Compound, Space group, System, measured, Theory, Remark, Result
BaRuSbO6, P312, "neutral O vacancy, 27-atom cell", -, DFT-HSE06, doubtful, calculated widest band gap in the vicinity of the Fermi level 0.953 eV
AgInSe2, R-3m, "Co substituting for In, 1 in 7", undoped AgInSe2 (I-42d): band gap = 1.18 eV, HISS, -, calculated widest band gap in the vicinity of the Fermi level 0.814 eV; calculated HOMO-LUMO gap 0.814 eV
HfTiS4, P21/m, -, -, HSE06+D3(BJ), -, calculated widest band gap in the vicinity of the Fermi level 1.151 eV; calculated HOMO-LUMO gap 1.151 eV
Ga3AlN3P, Pm, "As substituting for N (site 1 of 3), 1 in 12", -, r2SCAN0, -, calculated widest band gap in the vicinity of the Fermi level 1.544 eV; calculated HOMO-LUMO gap 1.544 eV
CsMg4P2As, P4/mmm, -, -, DFT-HSE06, -, calculated widest band gap in the vicinity of the Fermi level 1.891 eV; calculated HOMO-LUMO gap 1.891 eV
NaBa3BiO6, R-3c, -, -, r2SCAN+D3(BJ)-ATM, -, calculated widest band gap in the vicinity of the Fermi level 2.587 eV; calculated HOMO-LUMO gap 2.587 eV
alpha-Li2O, -, -, band gap = 8.0 eV, WC, -, calculated widest band gap in the vicinity of the Fermi level 4.881 eV; calculated HOMO-LUMO gap 4.881 eV
O1-NiO2, P-3m1, "Br substituting for O, 5.56% Br", -, PBEsol0, -, calculated widest band gap in the vicinity of the Fermi level 1.208 eV; calculated HOMO-LUMO gap 0.000 eV; cell spin magnetic moment 1 μ_B; largest single-site spin moment (m_max) 0.432 μ_B
pyrochlore Gd2Sn2O7, -, "Se(O) (next to 4 Gd), substituted fraction x = 1/28", undoped Gd2Sn2O7 (Fd-3m): band gap = 4.9 eV (experimental value quoted from Pei et al.), DFT-HSE06, -, calculated widest band gap in the vicinity of the Fermi level 3.725 eV; calculated HOMO-LUMO gap 3.725 eV; cell spin magnetic moment 56 μ_B; largest single-site spin moment (m_max) 6.930 μ_B
GaAl6P4As3, No. 160, "v(Al)[0] (site 3 of 6), calculated in a cell of 42 atoms", -, r2SCAN+D4, -, calculated widest band gap in the vicinity of the Fermi level 0.952 eV; calculated HOMO-LUMO gap 0.000 eV
ICl, Cmcm, "Te substituting for I, 1 in 16", -, HSE06+D3(BJ), -, calculated widest band gap in the vicinity of the Fermi level 1.347 eV; calculated HOMO-LUMO gap 1.347 eV; cell spin magnetic moment 1 μ_B; largest single-site spin moment (m_max) 0.627 μ_B
InGa7P8, No. 160, "Al(Ga) (site 3 of 7), substituted fraction x = 1/21", -, GW (G₀W₀@r2SCAN), -, calculated widest band gap in the vicinity of the Fermi level 1.784 eV; calculated HOMO-LUMO gap 1.784 eV
HgTeSe2, -, 2D form, -, HSE12, -, calculated widest band gap in the vicinity of the Fermi level 2.456 eV; calculated HOMO-LUMO gap 2.456 eV
ZnV2O6, No. 38, -, "ZnV2O6 (C2/m): band gap = 2.09 eV (powder, diffuse reflectance)", r2SCAN+D3(BJ)-ATM, -, calculated widest band gap in the vicinity of the Fermi level 1.936 eV; calculated HOMO-LUMO gap 1.936 eV
CdZnSSe, P-4m2, -, "Cd0.5Zn0.5S0.5Se0.5 (wurtzite, P63mc): band gap = 2.43 eV (film, 300 K, optical transmission)", DFT-HSE06, -, calculated widest band gap in the vicinity of the Fermi level 2.076 eV; calculated HOMO-LUMO gap 2.076 eV
ZnGeSn2O6, No. 146, "Bi(Ge), substituted fraction x = 1/4", -, DFT-HSE06, -, calculated widest band gap in the vicinity of the Fermi level 1.768 eV; calculated HOMO-LUMO gap 0.000 eV